Computed values

When BaHgAsF in P4/nmm (at 4.5 GPa) is calculated with r2SCAN, the unit-cell parameter a is 4.416 Å, the theoretical density is 8.277 g/cc, the avg. NN distance rNN is 2.697 Å, the min. Ba–1NN distance is 2.612 Å, the maximum first-shell Ba–neighbour separation r_max is 2.612 Å and the volume strain εV is -7.483 %.

We ran r²SCAN+D3(BJ) on SbSe in Imm2 ((010)-plane biaxial strain: -1.5%) and found that its unit-cell parameter a is 3.866 Å, its cell parameter along the b axis is 14.36 Å, its cell parameter along the c axis is 4.082 Å, its theoretical density is 5.883 g/cc, its avg. NN distance rNN is 2.666 Å and its min. Sb–1NN distance is 2.666 Å.

When unstrained TaS2 (3R, R3m) is measured, a = 3.32, c = 17.9 Å. When unstrained TaS2 (hexagonal) is measured, the density is 6.86 g/cm³ (298 K). We ran r²SCAN+D3(BJ) on 3R-TaS2 in R3m (-1% uniaxial strain along [1-100]) and found that its unit-cell parameter a is 3.299 Å, its cell parameter along the c axis is 18.32 Å, its theoretical density is 7.023 g/cc, its avg. NN distance rNN is 2.457 Å, its min. S–1NN distance is 2.457 Å and its maximum first-shell S–neighbour separation r_max is 2.468 Å.

Measurements on C18Br6 (Fdd2) find a = 13.647, b = 21.689, c = 12.508 Å (150 K, diffraction, on the paper's own axes). We ran r²SCAN+D3(BJ) on C18Br6 in Fdd2 (at 1.5 GPa) and found that its unit-cell parameter a is 12.82 Å, its cell parameter along the b axis is 21.29 Å, its cell parameter along the c axis is 12.33 Å, its theoretical density is 2.745 g/cc, its avg. NN distance rNN is 1.427 Å and its min. C–1NN distance is 1.229 Å.

Experiment gives SiO2 (P3221) a = 4.916, c = 5.408 Å (298 K, diffraction) and a density of 2.65 g/cm³ (α-quartz (low quartz)). When alpha-quartz SiO2 in P3221 is calculated with HSE06, the unit-cell parameter a is 4.990 Å, the cell parameter along the c axis is 5.475 Å, the theoretical density is 2.535 g/cc, the avg. NN distance rNN is 1.610 Å, the min. Si–1NN distance is 1.610 Å and the maximum first-shell Si–neighbour separation r_max is 1.613 Å.

We ran HSE06 on BaAg2SiSe2Te2 in Fmm2 (+3% uniaxial strain along [001]) and found that its unit-cell parameter a is 10.09 Å, its cell parameter along the b axis is 10.60 Å, its cell parameter along the c axis is 8.913 Å, its theoretical density is 5.532 g/cc, its avg. NN distance rNN is 2.606 Å and its min. Si–1NN distance is 2.264 Å.

In the lab, unstrained Cr2B (CuAl2 type, I4/mcm) shows a = 5.18, c = 4.316 Å. In the lab, unstrained Cr2B (tetragonal, I4/mcm) shows a density of 6.53 g/cm³. When tetragonal dichromium boride ((001)-plane biaxial strain: -2%) is calculated with r2SCAN, the unit-cell parameter a is 5.006 Å, the cell parameter along the c axis is 4.312 Å, the theoretical density is 7.055 g/cc, the avg. NN distance rNN is 2.157 Å, the min. B–1NN distance is 2.156 Å and the maximum first-shell B–neighbour separation r_max is 2.157 Å.

We ran r2SCAN on CrPd3 in I4/mmm (at 5 GPa) and found that its unit-cell parameter a is 3.884 Å, its cell parameter along the c axis is 15.31 Å, its theoretical density is 10.68 g/cc, its avg. NN distance rNN is 2.720 Å, its min. Cr–1NN distance is 2.721 Å and its maximum first-shell Cr–neighbour separation r_max is 2.747 Å.

We ran r2SCAN on Sc2In3YN6 in P3m1 and found that its unit-cell parameter a is 3.310 Å, its cell parameter along the c axis is 15.92 Å, its theoretical density is 6.676 g/cc and its avg. NN distance rNN is 2.316 Å.

When Mn5Co in Cmmm is calculated with PBEsol (remark: doubtful: the run may have ended in a false, metastable or unconverged electronic or spin state), the unit-cell parameter a is 3.442 Å, the cell parameter along the b axis is 10.38 Å, the theoretical density is 9.023 g/cc and the avg. NN distance rNN is 2.425 Å.

When Si3GeC4 in Amm2 (at 3 GPa) is calculated with HSE06, the unit-cell parameter a is 3.095 Å, the cell parameter along the b axis is 7.461 Å, the cell parameter along the c axis is 7.595 Å, the theoretical density is 3.881 g/cc, the avg. NN distance rNN is 1.867 Å and the min. C–1NN distance is 1.856 Å.

When UPt2Si2 in I4/mmm is calculated with PBEsol, the unit-cell parameter a is 3.987 Å, the cell parameter along the c axis is 10.35 Å, the theoretical density is 13.81 g/cc and the avg. NN distance rNN is 2.506 Å.

When Be2F3I in Cm (+1.5% axial strain in the [010] direction) is calculated with HSE06+D3, the unit-cell parameter a is 11.59 Å, the cell parameter along the b axis is 4.698 Å, the cell parameter along the c axis is 4.765 Å, the theoretical density is 2.751 g/cc, the avg. NN distance rNN is 1.707 Å and the min. Be–1NN distance is 1.553 Å.

When MgLa2Co2 in Cmmm (-1.2% uniaxial strain along [001]) is calculated with PBEsol, the unit-cell parameter a is 3.917 Å, the cell parameter along the b axis is 14.53 Å, the cell parameter along the c axis is 3.990 Å, the theoretical density is 6.140 g/cc, the avg. NN distance rNN is 2.692 Å and the min. Mg–1NN distance is 3.075 Å.

As measured, H2NiO2 (P-3m1) has a = 3.117 Å (brucite type) and a density of 3.94 g/cm³ (X-ray). When H2NiO2 in P-3m1 is calculated with rev-vdW-DF2, the unit-cell parameter a is 3.143 Å, the cell parameter along the c axis is 4.445 Å, the theoretical density is 4.049 g/cc and the avg. NN distance rNN is 1.198 Å.

When SrCaN4 in C2 (at 2 GPa) is calculated with r2SCAN, the unit-cell parameter a is 6.392 Å, the cell parameter along the b axis is 3.997 Å, the cell parameter along the c axis is 6.613 Å, the theoretical density is 3.722 g/cc, the avg. NN distance rNN is 1.611 Å and the min. N–1NN distance is 1.235 Å.

We ran HSE06+D3 on BiNS2F6 in Cmmm (remark: doubtful: two programs disagree under rev-vdW-DF2) and found that its unit-cell parameter a is 7.647 Å and its cell parameter along the b axis is 7.762 Å.

Experimentally, Ta2Se3 (P21/m) has a = 6.495, b = 3.408, c = 9.206 Å (cell quoted from ICSD 42982, on the paper's own axes) and a density of 10.04 g/cm³ (Mo2S3 type, X-ray density, X-ray diffraction). When Ta2Se3 in P2_1/m is calculated with r2SCAN, the unit-cell parameter a is 6.612 Å, the cell parameter along the b axis is 3.425 Å, the cell parameter along the c axis is 9.271 Å, the theoretical density is 9.780 g/cc, the avg. NN distance rNN is 2.574 Å and the conventional unit-cell parameter β is 104.4 °.

We ran PBEsol on Ir3In4 in R-3m and found that its unit-cell parameter a is 4.514 Å, its cell parameter along the c axis is 21.79 Å, its theoretical density is 13.42 g/cc and its avg. NN distance rNN is 2.717 Å.

When CuBC4N4 (P-43m) is measured, a = 5.431 Å (X-ray diffraction) and the density is 1.94 g/cm³ (experimental density, not X-ray). When CuBC4N4 in P-43m is calculated with HSE06, the unit-cell parameter a is 5.441 Å, the theoretical density is 1.839 g/cc, the avg. NN distance rNN is 1.277 Å, the min. C–1NN distance is 1.151 Å and the maximum first-shell C–neighbour separation r_max is 1.151 Å.

In the lab, Fe2CoSi (F-43m) shows a = 5.64 Å (polycrystal, 295 K, powder X-ray diffraction). When inverse Heusler Fe2CoSi is calculated with r2SCAN, the unit-cell parameter a is 5.566 Å, the theoretical density is 7.656 g/cc and the avg. NN distance rNN is 2.410 Å.

We ran HSE06 on InAlTe2 in I-42d and found that its unit-cell parameter a is 7.795 Å, its cell parameter along the c axis is 9.018 Å, its theoretical density is 4.812 g/cc and its avg. NN distance rNN is 2.817 Å.

When C4H12Cl2CoN20 (P4nc) at ambient pressure is measured, a = 9.739, c = 8.414 Å (153 K, diffraction). When C4H12Cl2CoN20 in P4nc (at 4 GPa) is calculated with r2SCAN, the unit-cell parameter a is 9.136 Å, the cell parameter along the c axis is 8.257 Å, the theoretical density is 2.265 g/cc, the avg. NN distance rNN is 1.222 Å, the min. H–1NN distance is 1.009 Å and the maximum first-shell H–neighbour separation r_max is 1.020 Å.

When SiCl2F3I in Cmce (at 0.5 GPa) is calculated with r²SCAN+D3(BJ), the unit-cell parameter a is 6.385 Å, the cell parameter along the b axis is 8.220 Å, the cell parameter along the c axis is 23.11 Å, the theoretical density is 3.099 g/cc and the avg. NN distance rNN is 1.958 Å.

We ran r2SCAN on Mg2Al in C2/c and found that its unit-cell parameter a is 9.066 Å, its cell parameter along the b axis is 5.274 Å, its cell parameter along the c axis is 5.948 Å, its theoretical density is 2.093 g/cc, its avg. NN distance rNN is 2.997 Å and its conventional unit-cell parameter β is 122.5 °.

When W3Ti2Si2C7 in R3m is calculated with r2SCAN, the unit-cell parameter a is 3.198 Å, the cell parameter along the c axis is 58.00 Å, the theoretical density is 7.636 g/cc, the avg. NN distance rNN is 1.967 Å, the min. Ti–1NN distance is 1.977 Å and the maximum first-shell Ti–neighbour separation r_max is 2.150 Å.

When Cu3AsS3Se in Cm ((010)-plane biaxial strain: -1.5%) is calculated with r2SCAN, the unit-cell parameter a is 7.458 Å, the cell parameter along the b axis is 7.605 Å, the cell parameter along the c axis is 6.406 Å, the theoretical density is 4.931 g/cc, the avg. NN distance rNN is 2.266 Å and the min. S–1NN distance is 2.247 Å.

We ran r2SCAN on TaPt6Pb in Amm2 and found that its unit-cell parameter a is 7.999 Å, its cell parameter along the b axis is 5.705 Å, its cell parameter along the c axis is 17.35 Å, its theoretical density is 19.61 g/cc, its avg. NN distance rNN is 2.749 Å and its min. Pt–1NN distance is 2.707 Å.

We ran r2SCAN on W2Ru5 in R-3m ((0001)-plane biaxial strain: -1.2%) and found that its unit-cell parameter a is 2.693 Å, its cell parameter along the c axis is 46.99 Å, its theoretical density is 14.74 g/cc, its avg. NN distance rNN is 2.685 Å, its min. W–1NN distance is 2.693 Å and its maximum first-shell W–neighbour separation r_max is 2.767 Å.

When CuHg2AlTe4 in Pmn2_1 (-3% axial strain in the [100] direction) is calculated with r2SCAN, the unit-cell parameter a is 8.562 Å, the cell parameter along the b axis is 7.814 Å, the cell parameter along the c axis is 7.363 Å, the theoretical density is 6.756 g/cc, the avg. NN distance rNN is 2.647 Å and the min. Al–1NN distance is 2.631 Å.

When KAlSe2 in I-42d (at 2 GPa) is calculated with HSE06, the unit-cell parameter a is 7.158 Å, the cell parameter along the c axis is 8.424 Å, the theoretical density is 3.447 g/cc, the avg. NN distance rNN is 2.579 Å, the min. K–1NN distance is 3.196 Å and the maximum first-shell K–neighbour separation r_max is 3.196 Å.

We ran r2SCAN on InGaB2As4 in Cm (at 2.5 GPa) and found that its unit-cell parameter a is 12.25 Å, its cell parameter along the b axis is 3.681 Å, its cell parameter along the c axis is 6.638 Å, its theoretical density is 5.680 g/cc, its avg. NN distance rNN is 2.187 Å and its min. Ga–1NN distance is 2.403 Å.